Q: What does LDA give for NiAs-type CuSn(10-10) (P6_3/mmc) (film thickness 3.5 Å)?
A: The mean distance to the nearest neighbour is 2.507 Å, the distance between the film's outermost nuclei is 1.800 Å and the shortest distance between two atoms is 2.468 Å.

Q: What does revPBE+D3(BJ) give for a (11-20) slab of ordered Mg0.5Zn0.5Se (with a thickness of about 10 Å)?
A: The ionization energy is 5.86 eV.

Task: estimate the PBE result for the (001) surface of rock-salt TiN (Fm-3m) (19.1 Å film).
Answer: density of states within about 0.2 eV of the Fermi level 0.418 states/eV per atom

Q: What does PBEsol give for the (100) surface of Fe2ZrSi2 (I4/mmm) (7.6 Å film) (remark: doubtful)?
A: The mean distance to the nearest neighbour is 2.348 Å, the distance between the film's outermost nuclei is 5.923 Å and the shortest distance between two atoms is 2.194 Å.

Task: estimate the vdW-DF-cx result for a tin dopant on a silicon site in orthorhombic platinum monosilicide (Pnma) (6.25% Sn-doped).
Answer: density of states within about 0.4 eV of the Fermi level 0.249 states/eV per atom

Task: estimate the WC result for CuAu-ordered GaSb0.5As0.5.
Answer: volume 25.7 Å³/atom

Q: What does MACE-MPA-0 (machine-learned potential) give for a neutral zinc antisite on the magnesium site in cubic ordered Mg0.25Zn0.75Te (P-43m) (pure-element reservoirs, 32-atom supercell)?
A: The defect formation energy is 0.68 eV.

Q: What does PBE give for tetragonal Ti2ZrN3 (I4/mmm) (remark: doubtful: it includes the strain energy of another functional's geometry)?
A: The energy of formation is -1.90 eV/atom.

Q: What does r2SCAN+rVV10 give for a 2D slab of hexagonal WSeTe (P6_3mc) (layer count 2) (remark: doubtful)?
A: The ionization energy is 5.54 eV.

Q: What does PBE give for rhombohedral CuGaInO4 (R3m)?
A: The lattice constant a is 3.429 Å, the lattice constant c is 24.88 Å, the density is 6.136 g/cm³, the mean distance to the nearest neighbour is 1.998 Å and the mean distance from In to its 6 nearest neighbours is 2.240 Å.

Q: What does r2SCAN give for Pb2Bi2Fe2ZrTiO12 (C2) (remark: not the ground state; doubtful)?
A: The mean electron mass is 1.33 m_e.

Task: estimate the HSE06@PBE result for rhombohedral magnesium germanium nitride(11-20) (R3m) (film thickness 4.8 Å).
Answer: calculated band gap 1.81 eV
Measurements on MgGeN2 (Pna21) find a band gap of 4.28 eV (film, optical transmittance).

Q: What does PBEsol give for a mercury dopant on an indium site (site 1 of 2) in trigonal Al2InN3 (P3m1) (1 of 8 replaced)?
A: The calculated widest gap near the Fermi level is 0.740 eV and the calculated gap between filled and empty levels is 0.000 eV.

Q: What does PBEsol give for Co2PtPdSi4 (Pm)?
A: The density of states within about 0.4 eV of the Fermi level is 0.275 states/eV per atom.

Q: What does HSE06@PBE give for 4H-carborundum(10-10) (10.7 Å layer with hydrogen surface passivation)?
A: The calculated smallest direct gap is 3.585 eV.
Measurements on bulk SiC (3C, F-43m) find a smallest direct gap of 6.0 eV (298 K).

Q: What does PBEsol give for the (110) surface of In2Si2O7 (C2/m) (10.4 Å film)?
A: The calculated smallest direct gap is 2.433 eV.

Q: What does PBEsol give for Ga substituting for Al in RuAl (R-3m) (under -1.5% of biaxial strain in the (111) plane, 1 in 16)?
A: The density of states within about 0.4 eV of the Fermi level is 0.712 states/eV per atom.

Q: What does PET-MAD-S 1.6 (machine-learned potential) give for monoclinic ordered Ge1.5SnSi0.5N4 (Pm)?
A: The energy of formation is -0.16 eV/atom.

Q: What does PBEsol give for a neutral mercury antisite on the sulfur site in tetragonal ordered HgS0.5Se0.5 (P-4m2) (periodic cell with 32 atoms)?
A: The mean outward shift of the defect site's first shell of neighbours is 0.292 Å and the largest shift of a host atom is 0.311 Å.

Q: What does PET-MAD-S 1.6 (machine-learned potential) give for cubic vanadium mononitride (Fm-3m)?
A: The volume is 8.6 Å³/atom.
Experimentally, it has a volume of 8.77 Å³/atom (diffraction).

Q: What does PET-OMat-S (machine-learned potential) give for Tl substituting for Cd in MgCdSn2O6 (R3) (1 in 4)?
A: The substitution energy is 1.64 eV.

Q: What does PET-OMAD-S (machine-learned potential) give for monoclinic Ga2S3 (Cc)?
A: The volume is 21.3 Å³/atom.
Measurements on it find a volume of 21.34 Å³/atom (294 K, diffraction).

Q: What does PBE give for a (311) slab of gold (with a thickness of about 9 Å)?
A: The work function is 5.04 eV.

Q: What does r2SCAN give for a neutral O vacancy (next to 1 Ir and 2 Mo) in IrMoO5 (Amm2) (28-atom cell)?
A: The density of states within about 0.4 eV of the Fermi level is 0.283 states/eV per atom.

Q: What does LDA give for hexagonal Sn3AgAu2 (P-6m2)?
A: The density of states within about 0.4 eV of the Fermi level is 0.350 states/eV per atom.

Task: estimate the PBEsol result for the (100) surface of GaSb (I-4m2) (16.6 Å film).
Answer: work function 4.18 eV
In experiments on GaSb (F-43m), the work function is 4 eV (single crystal, (100) face, p-type).

Task: estimate the PBEsol result for orthorhombic W2Ti(100) (Fmmm) (film thickness 4.7 Å).
Answer: mean distance to the nearest neighbour 2.547 Å, distance between the film's outermost nuclei 3.072 Å and shortest distance between two atoms 2.509 Å

Task: estimate the PBEsol result for orthorhombic ordered W0.5Mo1.5N(100) (Imm2) (film thickness 8.4 Å) (remark: doubtful).
Answer: density of states within about 0.2 eV of the Fermi level 0.571 states/eV per atom

Q: What does MACE-MPA-0 (machine-learned potential) give for NbAlN2 (P-3m1)?
A: The volume is 9.7 Å³/atom.

Task: estimate the PBE result for an indium dopant on a gallium site (site 5 of 5) in triclinic AlGa5Sb6 (P1) (1 of 10 replaced).
Answer: substitution energy 0.19 eV

Task: estimate the PET-OMAD-S (machine-learned potential) result for a neutral Te vacancy (site 3 of 3) in Sn4Ge2Se3Te3 (P3m1) (36-atom cell, from the pure elements).
Answer: defect formation energy 1.72 eV

Q: What does HSE06@PBE give for corundum-type indium sesquioxide(0001) (R-3c) (film thickness 9.7 Å)?
A: The calculated band gap is 2.83 eV.
Experiment gives bulk In2O3 (corundum (α), R-3c) an optical gap of 3.7 eV.